Calculated properties

PBEsol0 predicts that KSnAs in No. 160 has a calculated energy gap of 1.60 eV. In the lab, KSnAs (P63mc) shows an optical gap of 0.65 eV (from a Tauc plot for an indirect gap, at an unstated temperature, by diffuse reflectance).